{"compound": "B33 PtZr", "method": "MACE-MPA-0 (a learned potential that was trained on PBE), at its own relaxed structure and not DFT's", "average volume per atom [A^3/atom]": 19.4, "observed": "PtZr (Pm-3m): volume = 18.13 Å³/atom (diffraction)"}
{"compound": "cubic La2O3", "space_group": "Ia-3", "method": "r2SCANh", "average volume per atom [A^3/atom]": 18.4, "observed": "volume = 18.62 Å³/atom (diffraction)"}
{"compound": "chalcopyrite silver thiogallate", "method": "r2SCAN+D3", "average volume per atom [A^3/atom]": 21.2, "observed": "volume = 21.15 Å³/atom (diffraction)"}
{"compound": "molybdenum borocarbide", "space_group": "Cmcm", "method": "vdW-DF3-opt2", "average volume per atom [A^3/atom]": 10.3}
{"compound": "ZnYCsSe3", "space_group": "Cmcm", "method": "vdW-DF2", "average volume per atom [A^3/atom]": 32.8, "observed": "volume = 29.82 Å³/atom (153 K, diffraction)"}
{"compound": "PbLi2GeS4", "space_group": "I-42m", "method": "rVV10", "average volume per atom [A^3/atom]": 21.4}
{"compound": "Ti5Si3", "space_group": "P63/mcm", "method": "LAK", "average volume per atom [A^3/atom]": 15.6, "observed": "volume = 15.57 Å³/atom (diffraction)"}
{"compound": "beta′-AlTiNi2", "method": "PBE+D3", "average volume per atom [A^3/atom]": 12.3}
{"compound": "gamma′-trinickel aluminide", "space_group": "Pm-3m", "method": "optB88-vdW", "average volume per atom [A^3/atom]": 11.3}
{"compound": "Mg10Si3O18H4", "space_group": "Pnn2", "method": "AM05", "average volume per atom [A^3/atom]": 9.0, "observed": "volume = 8.94 Å³/atom (diffraction)"}
{"compound": "titanium aluminum carbide 312", "space_group": "P63/mmc", "method": "MS2", "average volume per atom [A^3/atom]": 12.6}
{"compound": "RbClO3", "space_group": "R3m", "method": "PBE0", "average volume per atom [A^3/atom]": 19.0, "observed": "volume = 17.51 Å³/atom (diffraction)"}
{"compound": "diyttrium carbide electride", "method": "B3LYP", "average volume per atom [A^3/atom]": 23.5, "observed": "volume = 22.71 Å³/atom (diffraction)"}
{"compound": "SnGa4Ba4Se12", "space_group": "P-421c", "method": "PBE0", "average volume per atom [A^3/atom]": 29.6, "observed": "volume = 28.69 Å³/atom (153 K, diffraction)"}
{"compound": "EuOs4Sb12", "space_group": "Im-3", "method": "RPBE", "average volume per atom [A^3/atom]": 25.2}
{"compound": "rutile nickel(II) fluoride", "method": "BEEF-vdW", "average volume per atom [A^3/atom]": 11.9, "observed": "volume = 11.11 Å³/atom (diffraction)"}
{"compound": "Na2Zn3Se4O12", "space_group": "C2/c", "method": "HSEsol", "average volume per atom [A^3/atom]": 14.0, "observed": "volume = 14.16 Å³/atom (293 K, diffraction)"}
{"compound": "TlCuSe2", "space_group": "I-42d", "method": "vdW-DF-cx", "average volume per atom [A^3/atom]": 25.6, "observed": "volume = 24.81 Å³/atom (diffraction)"}
{"compound": "double perovskite cesium sodium iron chloride", "method": "vdW-DF3-opt2", "average volume per atom [A^3/atom]": 27.0, "observed": "volume = 27.64 Å³/atom (300 K, diffraction)"}
{"compound": "Pb2Nb2O15Se4", "space_group": "C2/c", "method": "hybrid DFT (HSE06)", "average volume per atom [A^3/atom]": 16.0, "observed": "volume = 15.45 Å³/atom (293 K, diffraction)"}
{"compound": "zincblende magnesium sulfide", "method": "B3LYP", "average volume per atom [A^3/atom]": 23.2, "observed": "MgS (Fm-3m): volume = 17.61 Å³/atom (diffraction)"}
{"compound": "B1 cadmium oxide", "method": "r2SCAN0", "average volume per atom [A^3/atom]": 12.8, "observed": "volume = 12.94 Å³/atom (diffraction)"}
{"compound": "CsCl-type AgLa", "method": "BLYP", "average volume per atom [A^3/atom]": 29.9, "observed": "volume = 26.58 Å³/atom (diffraction)"}
{"compound": "NaCl-type samarium monosulfide", "system": "4f states included as valence states", "method": "r2SCAN+rVV10", "average volume per atom [A^3/atom]": 24.4, "observed": "volume = 23.15 Å³/atom (diffraction)"}